{"compound": "La2SiO4Se", "space_group": "Pbcm, #57", "method": "HSE06", "calculated energy gap [eV]": 3.75}
{"compound": "Mg8O7(O2)", "space_group": "R-3m", "method": "r2SCAN", "ΔEf [eV per atom]": -2.66}
{"compound": "(110) enargite-type Cu3PSe4 surface", "method": "r2SCAN", "surface formation energy [J m⁻²]": 0.20}
{"compound": "Ba-Cu-Zn compound Ba2CuZn", "space_group": "P63/mmc, #194", "method": "r2SCAN", "ΔEf [eV per atom]": -0.12}
{"compound": "(211) CsCl-type RhIn surface", "method": "r2SCAN", "surface formation energy [J m⁻²]": 1.36}
{"compound": "V5Ga2C3 (vanadium gallium carbide)", "space_group": "R-3m, #166", "system": "dilute As solute", "method": "r2SCAN", "ΔH_sol(As on C site) [eV]": 3.41, "heat of solution of arsenic on the carbon sublattice at the solubility limit [eV]": 4.15, "As_C defect relaxation volume ΔV_rel [Å^3]": 13.1}
{"compound": "In3GaBi4", "space_group": "P-43m", "system": "(411) surface", "method": "r2SCAN+rVV10", "remark": "perhaps lowered by a distortion", "surface formation energy [J m⁻²]": 0.50}
{"compound": "Ir-Zn compound IrZn", "space_group": "P-6m2, #187", "system": "(0001) surface plane", "method": "r2SCAN", "surface formation energy [J m⁻²]": 1.92}
{"compound": "Pd-Ag compound Pd2Ag", "space_group": "I4/mmm, #139", "method": "r2SCAN", "ΔEf [eV per atom]": -0.04}
{"compound": "Th-Co-Ni compound ThCo2Ni3", "space_group": "Cmmm, #65", "system": "(100) surface plane", "method": "r2SCAN", "surface formation energy [J m⁻²]": 2.09}
{"compound": "Ag2CdSnTe3S", "space_group": "Cm, #8", "system": "Sn(Cd) defect", "method": "the study of a defect in DD-RSH-CAM (with r2SCAN+rVV10's lattice and size correction)", "DD-RSH-CAM donor ionization energy [eV]": 0.67, "DD-RSH-CAM energy separation between the deepest defect level and the nearer of the VBM and CBM [eV]": 0.25}
{"compound": "CaY", "space_group": "R-3m", "method": "r2SCAN", "elastic shear modulus [GPa]": 16, "Young's modulus E [GPa]": 40}
{"compound": "Pb2MgO5 (lead magnesium oxide)", "space_group": "Cmcm, #63", "system": "Ga(Pb) defect", "method": "the study of a defect (r2SCAN, against HSE06's band edges)", "energy of formation of the defect with the Fermi energy at the gap centre, in the growth limit that favours it [eV]": 1.29, "defect formation energy E_f (most stable site, EF at mid-gap, growth conditions favoring the defect) [eV]": 1.29}
{"compound": "Lu2Sn2O7 (lutetium tin oxide)", "space_group": "Fd-3m, #227", "method": "a search for surface states (r2SCAN)", "remark": "may differ on a face or cut of like energy; a learned potential puts a cut that couldn't be used 0.33 J/m² lower", "calculated intrusion of empty surface bands into the bulk gap [eV]": 1.67, "calculated extension of filled surface states into the gap from the valence band edge [eV]": 1.19, "calculated total in-gap energy width of surface states [eV]": 2.86}
{"compound": "(101) Cs10TaAsS8Cl4 surface", "space_group": "Imm2, #44", "method": "r2SCAN", "surface formation energy [J m⁻²]": 0.14}
{"compound": "CoSbS", "space_group": "P213, #198", "method": "r2SCAN+rVV10", "volume per atom [Å³ per atom]": 16.3, "observed": "CoSbS (Pmn21): volume = 17.15 Å³/atom (diffraction)"}